Calculated properties

Task: estimate the rMS-RPBEl result for Pt3Ag5 in #166.
Answer: atomic volume 16.1 Å³/atom

Q: What does OFR2 give for HfMo2Si2C5 in #156?
A: The density of electronic states g(E) within roughly 0.2 eV on either side of the Fermi level is 0.194 states/eV per atom.

Task: estimate the AM05 result for Cr2WCo5 in #65.
Answer: density of electronic states g(E) within roughly 0.2 eV on either side of the Fermi level 1.245 states/eV per atom and largest local magnetic moment (spin contribution) 0.001 μ_B

Task: estimate the r2SCAN meta-GGA result for Mn2PdNiSb2 in #160 (-1% (0001) biaxial strain).
Answer: density of electronic states g(E) within roughly 0.2 eV on either side of the Fermi level 0.282 states/eV per atom, spin polarisation in the vicinity of the Fermi level 45.10 % and largest local magnetic moment (spin contribution) 4.034 μ_B

When Cu2Te (phase not stated) is measured, the optical gap is 1.04 eV (approximate, optical).
Q: What does rVV10 give for copper(I) telluride (Cu2Te) in #14 (remark: doubtful: the gap is so narrow that the bands may be crossed or inverted)?
A: The calculated electronic band gap is 0.06 eV.

Task: estimate the r2SCAN+D3(BJ) result for Zr2Pt3SSe9 in #8.
Answer: atomic volume 22.6 Å³/atom

Q: What does DFT (PBEsol) give for Ta8Ru in #139?
A: The formation energy from the elements is -0.13 eV/atom.

Task: estimate the rVV10 result for ordered CrBr3.5Cl0.5 in #8.
Answer: atomic volume 27.3 Å³/atom

In the lab, unstrained SrSe (NaCl structure, Fm-3m) shows a band gap of 3.81 eV (2 K, indirect, X-Gamma).
Q: What does HSE06 hybrid DFT give for strontium selenide (SrSe) in #221 (constrained to the BaSe lattice)?
A: The calculated electronic band gap is 2.23 eV.

When TlBiS2 (R-3m) is measured, the band gap is 0.4 eV.
Task: estimate the r2SCAN meta-GGA result for thallium bismuth sulfide (TlBiS2) in #160.
Answer: calculated electronic band gap 0.94 eV

Q: What does HSE06 hybrid DFT give for In5GaSb6 in #21 (+1% (010) biaxial strain)?
A: The calculated E_g (direct) is 0.167 eV.

In experiments on HgIn2Se4 (I-4), the band gap is 1.58 eV (experimental column of Table 2).
Q: What does HSE06@PBE give for mercury indium selenide (HgIn2Se4) in #82?
A: The calculated electronic band gap is 1.30 eV.

Q: What does HSE06 hybrid DFT give for USiS in #129?
A: The calculated electronic band gap is 0.00 eV.

Q: What does GFN1-xTB (tight binding) give for Al5Ga3P4As4 in #1 (uniaxially strained by -1.5% along [100])?
A: The atomic volume is 17.6 Å³/atom.

Q: What does r2SCAN meta-GGA give for C40 tantalum disilicide in #181 (+0.75% (0001) biaxial strain)?
A: The density of electronic states g(E) within roughly 0.2 eV on either side of the Fermi level is 0.321 states/eV per atom, the strain-induced change in total energy is 2.112 meV atom⁻¹ and the direction-averaged in-plane stress σ_ip (positive for tension) is 3.135 GPa.

Q: What does HSE06 hybrid DFT give for Sn2SSe in P-4m2?
A: The calculated electronic band gap is 0.00 eV.